| crystal | space group | case | experiment | method | volume [Å³/atom] |
|---|---|---|---|---|---|
| CuAgB2S4 | I-4 | - | - | DFT-r2SCAN | 15.1 |
| GaAl$_2$InO$_6$ | Cm, #8 | - | - | r2SCAN+rVV10 | 10.7 |
| Hf2NbSe2Te4 | P3m1 | +1% uniaxial strain along [11-20] | - | HSE06+D3(BJ) | 25.2 |
| L21 InPd$_2$Mn | - | (001) biaxial strain, ε = -1.5% | - | DFT (LDA) | 15.2 |
| Sn$_2$ClF$_5$ | I4mm, #107 | - | - | DFT-r2SCAN | 22.2 |
| tantalum nitride | P$\bar{6}$2m, #189 | (0001) biaxial strain, ε = -1.6% | unstrained TaN (P-62m): volume 11.34 Å³/atom (diffraction) | r2SCAN+D3(BJ)+SOC | 11.0 |
| YKS$_2$ | R$\bar{3}$m, #166 | (11$\bar{2}$0) biaxial strain, ε = +1% | unstrained YKS2 (R-3m): volume 25.54 Å³/atom (293 K, diffraction) | r2SCAN+D3(BJ)-ATM | 25.9 |
| NbV3Au4 | I4/mmm | - | - | DFT-HSE06 | 17.0 |
| Cd$_2$BaC$_3$N$_6$ | C2/m, #12 | - | - | PET-OMAD-S (machine-learned potential) | 14.8 |
| InGa5B2N8 | R3m | - | - | r2SCAN+SOC | 10.5 |
| Ca$_3$SeC$_3$ | Cmmm, #65 | +1.5% axial strain in the [010] direction | - | MS1 | 21.8 |
| RhMnHf$_2$ | P4/mmm, #123 | - | - | DFT-r2SCAN | 16.3 |